| compound | symmetry | system | theory | result |
|---|---|---|---|---|
| Ruddlesden–Popper Sr₃Ti₂O₇ | - | - | r²SCAN | shear modulus 93 GPa; Young's modulus 232 GPa |
| Mn2GeO6 | Cmmm | (100) surface, on: cation | r²SCAN | adsorption energy of H2O on a metal or metalloid ion -1.42 eV; adsorption energy of NH3 on a metal or metalloid ion -1.88 eV; adsorption energy of H2O on a metal or metalloid ion less that of NH3 0.46 eV |
| KBa₅Po(BO₃)₃ | P6₃mc | hydrogen interstitial (Hᵢ) | r²SCAN, against HSE06's band edges | formation energy of interstitial H⁺ at the valence-band top -0.45 eV |
| Mg₂In₁₂Sn₁₀PTe₂₃ | Imm2 | (101) surface plane | r²SCAN+rVV10 | surface energy 0.42 J/m² |
| Hf₄Ti₂Ta₆Re₃Au₄ | Cmmm | (010) surface plane | GGA-PBEsol | surface energy 1.41 J/m² |
| LiSrLa₃ZnSb₂O₁₂ | Pc | (100) surface plane | r²SCAN | surface energy 1.17 J/m² |
| GaAl4As5 | P21 | - | r²SCAN+rVV10 | volume 22.7 Å³ per atom |
| Bi2Ge3Te6 | R3m | - | optB86b-vdW | magnetic moment 0.00 μB per atom |
| Mg₉Sb₂Te₆ | P-42m | (103) surface plane | r²SCAN+rVV10 | surface energy 0.53 J/m² |
| ordered Hg₀.₂₅Cd₀.₇₅In₂Se₄ | P-42m | - | r²SCAN+rVV10 | magnetic moment 0.00 μB per atom |
| CoPtHg₈ | Pm-3m | - | r²SCAN | largest atomic moment 1.30 μB; magnetisation 0.00 T; size of the spin polarisation at Fermi level 0.00 %; lead of parallel spins over the best other order -51 meV per magnetic atom |
| LiMg₁₄InSeS₁₅ | Amm2 | - | HSE | formation energy -1.50 eV per atom |
| LiMn₄(PO₄)₃ | Pnma | - | r²SCAN+U | shear modulus 37 GPa; Young's modulus 96 GPa |
| Ba₆In₂O₈(O₂) | I4/m | - | r²SCAN | hole self-trapping energy 0.81 eV; depth of the self-trapped hole's level 1.87 eV |
| Ge2SiO6 | P42/mnm | - | HSEsol | volume 8.6 Å³ per atom |
| MgZn₂Ge₆As₈ | P4₃32 | - | r²SCAN | formation energy -0.18 eV per atom |
| Sc6PtCd | F4132 | - | r²SCAN | shear modulus 19 GPa; Young's modulus 54 GPa |
| RbGa₃O₅ | Pmma | hydrogen interstitial (Hᵢ) | the study of a defect (r²SCAN, against HSE06's band edges) | defect's formation energy in mid-gap, under the growth that favours it -0.22 eV |
| MgZr | P4/nmm | - | r²SCAN | volume 22.8 Å³ per atom |
| NbNiTe₂ | Pmna | - | r²SCAN+rVV10 | formation energy -0.49 eV per atom |
| LiCo3B2 | P6/mmm | (11-20) surface | r²SCAN | surface energy 2.24 J/m² |
| Tl₃Y₅O₁₂ | R-3 | gap: HSE06, wavelength: 589, thickness: 500 | r²SCAN | calculated Kane energy of the transition across the least direct gap 0.30 eV |
| Ca₂PtTiO₆ | P2₁/c | - | r²SCAN+rVV10 | volume 11.2 Å³ per atom |
| Li8Sr3Ca3CuP3N12 | P21 | - | an estimate of Ce³⁺'s light (r²SCAN+U ΔSCF and a learned potential's force constants, scaled to measurement) | estimated energy of Ce³⁺'s 5d-4f emission 1.16 eV |